Sc-Ti-Co compound ScTiCo₂ (P4/mmm)
functional: PBEsol
density of states within about 0.2 eV of the Fermi level: 0.811 states/eV per atom
mean Fermi velocity: 3.129 10⁵ m/s
spin polarisation near the Fermi level: 4.38 %
largest spin moment on one atom: 0.467 μB

Ti₄CP₂N (P3̄m1)
functional: r²SCAN
lattice constant a: 3.173 Å
lattice constant c: 11.34 Å
density: 4.690 g/cm³
mean distance to the nearest neighbour: 2.240 Å
shortest distance between two atoms: 2.147 Å

LaNiBN (P4/nmm)
functional: MACE-MPA-0 (machine-learned potential)
volume: 13.2 Å³ per atom
observed: volume = 13.29 Å³/atom (diffraction)

MnAl (P4/mmm), Sb substituting for Al, 1 in 16
functional: HSE06
remark: doubtful
net spin moment of the cell: 52.44 μB

copper cadmium tin telluride (Cu₂CdSnTe₄) (I4̄2m), Ca substitutional on Cu (CaCu), substituted fraction x = 1/8
functional: HSE06
remark: doubtful
calculated widest gap near the Fermi level: 0.613 eV

Y2ScGa6 (P-31m), neutral Sc vacancy, 54-atom cell, from the pure elements
functional: HSE06
remark: doubtful: it includes the strain energy of another functional's geometry
formation energy: 2.48 eV

Sc-Hf-Pt compound ScHfPt (Pnma), Ni substitutional on Pt (NiPt), substituted fraction x = 1/8
functional: HISS
density of states within about 0.4 eV of the Fermi level: 0.379 states/eV per atom

iridium aluminum fluoride (IrAlF₆) (R3̄), Mn substitutional on Ir (MnIr), substituted fraction x = 1/4
functional: HSE06
calculated widest gap near the Fermi level: 2.628 eV
calculated gap between filled and empty levels: 0.788 eV
net spin moment of the cell: 4 μB
largest spin moment on one atom: 3.799 μB

Sr-Pt-Zn-In compound Sr₂Pt₄Zn₃In (P4̄m2)
functional: r²SCAN
lattice constant a: 4.307 Å
lattice constant c: 10.90 Å

La-Rh-In compound La₂Rh₂In₃ (C2/m), Ga substitutional on In (GaIn) (next to 2 In, 6 La and 4 Rh), doped with 8.33% gallium
functional: rMS-RPBEl
density of states within about 0.4 eV of the Fermi level: 0.626 states/eV per atom

HfZr3Ru4Co16 (P-43m)
functional: r²SCAN
density of states within about 0.4 eV of the Fermi level: 0.990 states/eV per atom
spin polarisation near the Fermi level: -54.91 %
largest spin moment on one atom: 1.786 μB
energy of mixing from ZrRuCo4 and HfRuCo4 in the F-43m structure: 0.170 meV/atom

Nb2W2Mo3 (C2/m), (001) surface, 14.1 Å film
functional: PBEsol
surface energy: 3.63 J/m²

W-Ir-Rh-Al compound WIrRhAl (I4/mmm)
functional: r²SCAN+D3(BJ)-ATM
calculated band gap: 0.00 eV

Fe-Co compound Fe₂Co (P6̄m2), (112̄0) slab, d_slab = 3.6 Å
functional: HSE06
calculated band gap: 0.00 eV

Ni3Si (Pm-3m), Ir substituting for Ni, 1 in 24
functional: r²SCAN+rVV10
substitution energy: 0.41 eV

ordered W₀.₅Mo₂.₅Al (P4̄m2), neutral W monovacancy (VW), 32-atom cell, μi = μi(pure element)
functional: rVV10
remark: doubtful: it includes the strain energy of another functional's geometry
formation energy: 2.91 eV